{"compound": "Ni2Rh", "space_group": "Immm", "method": "DFT (r2SCAN)", "average volume per atom [Å³/atom]": 11.8}
{"compound": "9R-BaSiO₃", "method": "hybrid DFT (HSE06)", "average volume per atom [Å³/atom]": 11.8}
{"compound": "Hg₂ThLi", "space_group": "Fm3̄m", "method": "DFT (r2SCAN)", "average volume per atom [Å³/atom]": 24.0}
{"compound": "NdB", "space_group": "Cmcm", "method": "DFT (r2SCAN)", "average volume per atom [Å³/atom]": 20.8}
{"compound": "Hf₈C₃N₂", "space_group": "R3̄m", "method": "DFT (r2SCAN)", "average volume per atom [Å³/atom]": 14.7}
{"compound": "YVO₈Se₂", "space_group": "Aem2", "method": "r²SCAN+rVV10", "average volume per atom [Å³/atom]": 12.6, "measured": "volume 12.89 Å³/atom (298 K, diffraction)"}
{"compound": "MgCoSiO4", "space_group": "Pnma", "method": "r²SCAN+U", "average volume per atom [Å³/atom]": 10.5}
{"compound": "AlNi₂Ca", "space_group": "P6₃/mmc", "method": "DFT (r2SCAN)", "average volume per atom [Å³/atom]": 18.0}
{"compound": "ZnCu₂O₄", "space_group": "I4₁/a", "method": "r²SCAN+U", "average volume per atom [Å³/atom]": 9.7}
{"compound": "Co₂YGe₂", "space_group": "I4/mmm", "method": "r²SCAN+rVV10", "average volume per atom [Å³/atom]": 15.6}
{"compound": "Ce₂K₂S₅", "space_group": "Cmce", "method": "r²SCAN+rVV10", "average volume per atom [Å³/atom]": 25.0}
{"compound": "KVO₂(SeO₄)·H₂O", "space_group": "P2₁/c", "method": "hybrid DFT (HSE06)", "average volume per atom [Å³/atom]": 12.8}
{"compound": "InZnAg₃", "space_group": "P2₁/m", "method": "DFT (r2SCAN)", "average volume per atom [Å³/atom]": 17.6}
{"compound": "In2O(PO4)", "space_group": "P-1", "method": "DFT (r2SCAN)", "average volume per atom [Å³/atom]": 12.5, "measured": "volume 12.28 Å³/atom (diffraction)"}
{"compound": "pyrite-type ZnSe2", "space_group": "Pa-3", "method": "DFT (r2SCAN)", "average volume per atom [Å³/atom]": 20.9}
{"compound": "perovskite HfCaS₃", "method": "DFT (r2SCAN)", "average volume per atom [Å³/atom]": 21.9}
{"compound": "Nb2W3", "space_group": "I4/mmm", "method": "r²SCAN+rVV10", "average volume per atom [Å³/atom]": 16.5}
{"compound": "ordered AlSb₀.₅P₀.₅", "space_group": "I4̄2d", "method": "HSEsol", "average volume per atom [Å³/atom]": 24.1}
{"compound": "AlHg₂AgS₄", "space_group": "I4̄", "method": "DFT (r2SCAN)", "average volume per atom [Å³/atom]": 23.5}
{"compound": "CuAg₂PO₄", "space_group": "P1", "method": "hybrid DFT (HSE06)", "average volume per atom [Å³/atom]": 13.4}
{"compound": "K2SrAu4", "space_group": "R-3m", "method": "optB88-vdW", "average volume per atom [Å³/atom]": 27.2}
{"compound": "Rh₃YAs₂", "space_group": "C2/m", "method": "DFT (r2SCAN)", "average volume per atom [Å³/atom]": 16.7}
{"compound": "Y₂Se", "space_group": "Cmcm", "method": "DFT (r2SCAN)", "average volume per atom [Å³/atom]": 27.9}
{"compound": "ZnNi₃Mg₂", "space_group": "P6₃/mmc", "method": "DFT (r2SCAN)", "average volume per atom [Å³/atom]": 13.4}